| formula | symmetry | system | expt. | method | volume [Å³ per atom] |
|---|---|---|---|---|---|
| SnNb2O6 | C2/c | -2.4% uniaxial strain along [100] | unstrained SnNb2O6 (C2/c): volume = 12.87 Å³/atom (diffraction) | SevenNet-0 (machine-learned potential) | 14 |
| MoTiSiGe3 | C2 | - | - | GAM | 14 |